Calculated properties

wurtzite gallium nitride (P63mc)
functional: PBEsol
volume: 11.4 Å³/atom
experimental value: volume 11.52 Å³/atom (diffraction)

monoclinic Sr2SnF8 (C2/m)
functional: MS-B86bl
volume: 16.9 Å³/atom

CsRb2Na3Sb2 (R-3m)
functional: HSE06
volume: 43.8 Å³/atom

orthorhombic V3Mn6Zn2Cd (Cmmm)
functional: r2SCAN
remark: doubtful
volume: 14.7 Å³/atom